Calculations on LaAuZnAsP (space group #156) with DFT-PBE yield a mean atomic volume of 22.0 Å³ per atom.
Calculations on Li3CoO4 (space group #2) with r2SCAN+U yield a mean atomic volume of 8.1 Å³ per atom.
Calculations on BaCu (space group #194) with r2SCAN+rVV10 yield a mean atomic volume of 34.8 Å³ per atom.
Calculations on ordered LiHg0.5Zn0.5 (space group #225) with r2SCAN+rVV10 yield a mean atomic volume of 15.6 Å³ per atom.
As measured, KICl4 (P21/c) has a volume of 32.35 Å³/atom (diffraction). Calculations on KICl4 (space group #124) with DFT-r2SCAN yield a mean atomic volume of 33.8 Å³ per atom.
Calculations on BaPd2Te2 (space group #139) with DFT-PBE yield a mean atomic volume of 26.6 Å³ per atom.
With DFT-r2SCAN, we obtain for CaIn7Ga (space group #42) a mean atomic volume of 25.4 Å³ per atom.
Calculations on LiIr(SO4)2 (space group C2/m) with DFT-PBEsol yield a mean atomic volume of 11.3 Å³ per atom.
With DFT (LDA), we obtain for MgTiIr2 (space group #225) a mean atomic volume of 14.0 Å³ per atom.
When CsTaB2O6 (Pmn21) is measured, the volume is 14.41 Å³/atom (diffraction). Calculations on CsTaB2O6 (space group #8) with DFT-r2SCAN yield a mean atomic volume of 14.6 Å³ per atom.
With r2SCAN+rVV10, we obtain for In5Te6Cl3 (space group #6) a mean atomic volume of 37.2 Å³ per atom.
Calculations on LiPt2Pb3 (space group #160) with DFT-r2SCAN yield a mean atomic volume of 23.5 Å³ per atom.
With DFT-r2SCAN, we obtain for K2Ag6S7 (space group #143) a mean atomic volume of 27.1 Å³ per atom.
Calculations on W2BeB2 (space group #71) with DFT-r2SCAN yield a mean atomic volume of 9.8 Å³ per atom.
With DFT-r2SCAN, we obtain for Li4WO5 (space group I4) a mean atomic volume of 8.8 Å³ per atom.
As measured, IrSbS (Pca21) has a volume of 18.23 Å³/atom (diffraction). With DFT-r2SCAN, we obtain for ullmannite-type IrSbS a mean atomic volume of 18.7 Å³ per atom.